Crystal & Space group & Case & Functional & Calculated smallest direct gap [eV] & measured \\
\hline
CsPbClBr$_{2}$ & No. 123 & - & LDA & 1.274 & CsPbClBr2 (alloy, Pnma): band gap = 2.59 eV \\
MgCd$_{2}$Zn$_{2}$S$_{5}$ & No. 160 & at 4 GPa & PBE & 1.668 & - \\
CdHgZn3S5 & R3m & +1.6% biaxial strain in the (0001) plane, other dimensions held & r2SCAN & 1.132 & - \\
Li$_{2}$TaNbO$_{6}$ & No. 146 & - & HSE06@PBE & 5.515 & - \\